Formula; Space group; System; Method; Remark; Result; experiment
RbCuFeTe2; I-4m2; -; PBEsol; not the ground state; "electronic DOS in a window of about ±0.2 eV centered on the Fermi energy 0.735 states/eV per atom; spin polarization near the Fermi level -55.92 %; max. atomic spin moment ms 2.884 μ_B"; -
Tl2SnF2Cl4; C2/m; +2% biaxial strain in the (001) plane, other dimensions held; rev-vdW-DF2; -; electron band mass 0.90 m_0; -
Pb₂Mg₂S₃Se; R3m; -; MACE-MPA-0+D3(BJ) (machine-learned potential); -; mean atomic volume 22.2 Å^3/atom; -
orthorhombic GeS; -; -; HSE06; -; calculated lowest direct bandgap 1.726 eV; smallest direct gap 1.6 eV (single crystal, room-temperature absorption)
Ba2MnP2O8; C2/m; +1.6% biaxial strain in the (001) plane, other dimensions held; CHGNet 0.3.0 (machine-learned potential); -; "E(ε) − E(0) 3.399 meV atom⁻¹; half-trace of the in-plane stress tensor (compression negative) 1.935 GPa"; -
CaAg₂Se₄; I4₁/a; at 2 GPa; PET-MAD-S 1.6 (machine-learned potential); doubtful: it relaxed to a cell whose proportions differ from the given one's by over 8%; mean atomic volume 24.2 Å^3/atom; -
rock salt TaC; Fm-3m; +1.6% biaxial strain in the (001) plane; r2SCAN; -; calculated band gap 0.00 eV; -
FePdS₂; P-6m2; at 8 GPa; HSE06; doubtful; net magnetization 0.71 μ_B/atom; -
Ga5AlN2Sb4; P3m1; on the lattice of Ga5AlN2As4; PBEsol; -; electronic DOS in a window of about ±0.4 eV centered on the Fermi energy 0.208 states/eV per atom; -
CrCo₄Al₃; P4/mmm; -; PBEsol; -; E_f -0.42 eV/atom; -
fcc Ir; Fm-3m; +3% biaxial strain in the (110) plane, other dimensions held; MN12-SX; -; "electronic DOS in a window of about ±0.2 eV centered on the Fermi energy 0.662 states/eV per atom; average vF 10.12 10⁵ m/s"; -
TaPtSe₄; P-3m1; -; r²SCAN+D3(BJ); -; E_f -0.65 eV/atom; -
Mo₄Au; Fmmm; -; optB88-vdW; -; electronic DOS in a window of about ±0.2 eV centered on the Fermi energy 0.660 states/eV per atom; -
ZrIr2Co; P4/mmm; -2.4% biaxial strain in the (100) plane; LDA; doubtful: the average over energy may be far from the value at the Fermi level itself, and can even change the other way; electronic DOS in a window of about ±0.2 eV centered on the Fermi energy 0.920 states/eV per atom; -
Ca₃CoO; Pm-3m; spins parallel; optPBE-vdW; -; net magnetization 0.16 μ_B/atom; -
BaSr₂Li₄; Immm; -; LDA; -; electronic DOS in a window of about ±0.2 eV centered on the Fermi energy 0.724 states/eV per atom; -
Ag₂ZnGa₂S₅; Cm; -1.5% biaxial strain in the (001) plane, other dimensions held; HSE06; -; calculated lowest direct bandgap 1.810 eV; -
ordered Sr₀.₅Ca₀.₅Se₂; P4/nbm; -; TASK; -; "absorption edge at α = 10 μm⁻¹ 2.893 eV; optical reflectivity at a wavelength of 589 nm 19.21 %; n(589 nm) 2.560; 589 nm extinction coefficient 0.000; n(193 nm) 1.891; 193 nm extinction coefficient 1.207"; -
YRu2Cu3; P6/mmm; -; PET-OMat-S (machine-learned potential); -; E_f 0.01 eV/atom; -
Sc₄ZrAg; P4/mmm; -; r2SCAN; -; "unit cell dimension a 3.240 Å; c lattice constant 13.19 Å; ρ_calc 4.544 g/cm^3; mean nearest-neighbour distance 3.078 Å; shortest Zr nearest-neighbour distance 3.203 Å; maximum distance from Zr to its first-shell neighbors 3.240 Å"; -
Ti₈NiHg₃; P4/mmm; on the lattice of Ti8NiZn3; r²SCAN+rVV10; -; calculated band gap 0.00 eV; -
BaCaSr₂Zn₂Bi₄; Cm; -; r2SCAN; -; mean atomic volume 34.1 Å^3/atom; -
ilmenite-type MgGeO₃; -; +1% uniaxial strain along [0001], other dimensions held; r²SCAN+rVV10; -; electron band mass 0.35 m_0; -
BeZnTe₂; Pm; -; PET-MAD-S 1.6+D3(BJ) (machine-learned potential); -; mean atomic volume 25.1 Å^3/atom; -
PtCuAl₆; P4/mmm; -; r2SCAN; -; E_f -0.32 eV/atom; -
Al₂Te₃; I4₁md; -; DD-r²SCANH; -; calculated lowest direct bandgap 3.065 eV; Al2Te3 (hexagonal, P63mc): band gap 2.3 eV
C₈H₆O₂; P2₁/c; -; HSE06+D3(BJ); -; calculated band gap 3.77 eV; -
TiPt8; I4/mmm; -1% uniaxial strain along [001]; r2SCAN; -; "electronic DOS in a window of about ±0.2 eV centered on the Fermi energy 0.889 states/eV per atom; E(ε) − E(0) 0.759 meV atom⁻¹; uniaxial stress (tension positive) -1.605 GPa"; -
TaNbO₅; Pm; +2.4% biaxial strain in the (001) plane; r2SCAN; doubtful; "hole effective mass mh* harmonically averaged over directions 2.208 m_0; E(ε) − E(0) 22.76 meV atom⁻¹"; -
AgAs₂BiSe₆; -; sheet; LDA; -; hole effective mass mh* harmonically averaged over directions 0.203 m_0; -
C₃Cl₃N₃; C2/c; -; r²SCAN+D4; -; calculated band gap 4.11 eV; -
ordered AlSe₀.₂₅S₀.₇₅; Cm; -; MGGAC; -; hole effective mass mh* harmonically averaged over directions 0.652 m_0; -